First-principles data

When MgCu2-type SrAl2 [Fd-3m] is calculated with r2SCAN meta-GGA, the minimum optical phonon frequency ω_min at the Γ point (imaginary modes negative) is 133.7 cm-1.
We ran PET-OMAD-S+D3(BJ) (machine-learned potential) on WMo3S6Se2 [P3m1] (+3% biaxial strain in the (0001) plane, other dimensions held) and found that its strain energy is 26.78 meV atom⁻¹ and its avg. in-plane stress (+ = tension) is 7.975 GPa.
We ran r2SCAN meta-GGA on Zn2SiO4 [I-42d] and found that its calculated E_gap is 3.38 eV. Experimentally, Zn2SiO4 (willemite, R-3) has a band gap of 5.4 eV.
We ran MS2 on InAl2GaPAs3 [Pm] (+0.5% biaxial strain in the (001) plane) and found that its volume per atom is 23.6 Å³ per atom.
When B2AsSb [P-4m2] (-2% biaxial strain in the (001) plane) is calculated with DFT-LDA, the volume per atom is 15.0 Å³ per atom.
When ZnSiN2 [P-6m2] (at 6 GPa) is calculated with r2SCAN+D3(BJ), the ΔV/V is -4.552 %.
We ran DFT (PBE) on SnSi3 (tin silicide) [P-4m2] (+2.25% uniaxial strain along [110], other dimensions held) (remark: without LO-TO splitting) and found that its highest-frequency Γ mode without LO–TO splitting is 428 cm-1.
When ZnTe (zinc telluride) [F-43m] is calculated with GW (G0W0@PBEsol), the calculated E_gap is 2.24 eV. When it is measured, the band gap is 2.26 eV (298 K).
We ran DFT (PBE) on PbMgSeTe [P3m1] and found that its volume per atom is 37.6 Å³ per atom.
We ran PBE0@PBE on GeSi4C5 [I-4] (on the lattice of SnSi4C5) and found that its calculated direct gap Eg,dir is 3.607 eV.
We ran PBE+U on Ca2V2CrO8 (calcium vanadium chromium oxide) [C2/m] and found that its unit-cell edge length a is 11.30 angstrom, its b is 5.926 angstrom, its c is 5.136 angstrom and its lattice angle β of the conventional cell is 111.2 degrees.
We ran PET-MAD-S 1.6 (machine-learned potential) on Sr2ZnMoO6 [Fm-3m] (at 2.5 GPa) (remark: without LO-TO splitting) and found that its highest-frequency Γ mode without LO–TO splitting is 847 cm-1.
When a sheet of ZrSe2 (zirconium selenide) is calculated with rev-vdW-DF2 (remark: doubtful: it includes the strain energy of another functional's geometry), the E_form is -1.27 eV atom⁻¹.
When InGaAl2P3As [Amm2] (Amm2 order with 100% unlike pairs) is calculated with DFT (PBE), the density is 3.707 g/cm3, the mean nearest-neighbour distance is 2.421 angstrom, the unit-cell edge length a is 8.039 angstrom, the b is 8.023 angstrom and the c is 11.29 angstrom.
We ran DFT-LDA on ZrMoN2 (zirconium molybdenum nitride) [P-6m2] (+1% uniaxial strain along [1-100]) and found that its calculated E_gap is 0.00 eV.
When TaRuCN [P3m1] is calculated with DFT (PBEsol), the near-Fermi-level density of states (DOS, window half-width ≈ 0.2 eV) is 0.615 states/eV per atom and the mean carrier speed at the Fermi energy is 3.097 10⁵ m/s.
When rock salt SrTe [Fm-3m] is calculated with PET-MAD-S 1.6+D3(BJ) (machine-learned potential), the bulk modulus K is 37 GPa. In the lab, it shows a bulk modulus of 39.5 GPa (powder).
When rock salt BaS is calculated with DFT (PBE), the density is 4.239 g/cm3, the mean nearest-neighbour distance is 3.213 angstrom, the unit-cell edge length a is 6.426 angstrom and the mean bond length between the Ba site and its 6 nearest neighbours is 3.213 angstrom. In experiments on BaS (Fm-3m), the density is 4.3 g/cm³ (cubic, 293 K) and a = 6.39 Å (rock salt).
When Mn2PCl [R-3m] is calculated with SevenNet-0 (machine-learned potential) (remark: not the ground state), the modulus of rigidity (Hill average) is 12.26 GPa, the E_VRH is 34.54 GPa, the stiffness matrix element C11 is 101.9 GPa, the stiffness matrix element C12 is 54.71 GPa, the stiffness matrix element C13 is 35.18 GPa and the stiffness matrix element C33 is 115.2 GPa.
We ran PET-OMAD-S (machine-learned potential) on Ga7AlN2As6 [R3] and found that its stiffness matrix element C44 is 46.71 GPa, its Poisson's ratio (Hill) is 0.247, its longitudinal sound velocity vl (polycrystalline) is 4.901 km s⁻¹, its transverse elastic wave velocity in the polycrystal is 2.840 km s⁻¹ and its Debye temperature from elastic constants is 358.4 K.
When Y4As2Te3 [P-43m] is calculated with PET-MAD-S 1.6 (machine-learned potential), the volume per atom is 37.6 Å³ per atom.
When a sheet of Bi2S3 (bismuth sulfide) is calculated with r2SCAN meta-GGA, the electron effective mass is 0.16 m0.
We ran LDA (VWN) on TiSi2C3 [I-4m2] (remark: doubtful) and found that its electron effective mass is 0.32 m0.
We ran r2SCAN+D4 on Na [Im-3m] and found that its volume per atom is 38.5 Å³ per atom. In the lab, it shows a volume of 37.98 Å³/atom (78 K, diffraction).
We ran PET-OMat-S (machine-learned potential) on intermetallic FeIr3Sn4 [R3] (remark: not the ground state; without LO-TO splitting) and found that its highest-frequency Γ mode without LO–TO splitting is 195 cm-1.
When YGaAl2O6 (yttrium gallium aluminum oxide) [R32] (+3% biaxial strain in the (0001) plane) is calculated with DFT (PBE), the unit-cell edge length a is 5.322 angstrom, the c is 27.00 angstrom, the density is 4.644 g/cm3, the mean nearest-neighbour distance is 1.980 angstrom, the minimum first-shell distance around O is 1.917 angstrom and the longest O bond length in the first coordination shell is 2.452 angstrom.
When intermetallic Ru5Ni3 [Im-3m] is calculated with r2SCAN+rVV10, the net spin moment is 0.24 μB per atom.
When HfNb3N4 (hafnium niobium nitride) [R-3m] (at 8 GPa) is calculated with DFT (PBEsol), the ΔV/V is -2.350 %.
We ran PET-OMat-S (machine-learned potential) on intermetallic Re3Co3Pt2 [P-6m2] and found that its volume per atom is 13.6 Å³ per atom.
When NbMo2CrN4 [P2/m] (+2.25% uniaxial strain along [100]) is calculated with PET-OMat-S (machine-learned potential), the strain energy is 5.445 meV atom⁻¹ and the σ_uniaxial (tensile > 0) is 7.675 GPa.
When FeCdIn8 [C222] is calculated with LAK, the near-Fermi-level density of states (DOS, window half-width ≈ 0.2 eV) is 0.428 states/eV per atom, the spin polarization near the Fermi level is -19.06 % and the largest atomic spin magnetic moment is 2.538 μB.
When PbCd4S4Se [I-4m2] (-1.5% biaxial strain in the (100) plane) is calculated with SevenNet-l3i5+D3(BJ) (machine-learned potential), the volume per atom is 27.5 Å³ per atom.